orthorhombic BaSrZr2O6 in Pmm2, orthorhombic by GW (G₀W₀@PBE) => theoretical energy gap 4.68 eV
sulvanite Cu3VS4 in P-43m by PBE0 => theoretical energy gap 2.82 eV [experimental value: band gap 1.3 eV (infrared absorption edge)]
tetrataenite (NiFe) by EAM (force field) => lowest Γ-point phonon frequency excluding acoustic modes (imaginary reported as negative) 200.1 1/cm
orthorhombic SnSi2Ge3 in Imm2, orthorhombic, -2% [010] uniaxial strain by GFN1-xTB (tight binding) => atomic volume 24.2 Å³/atom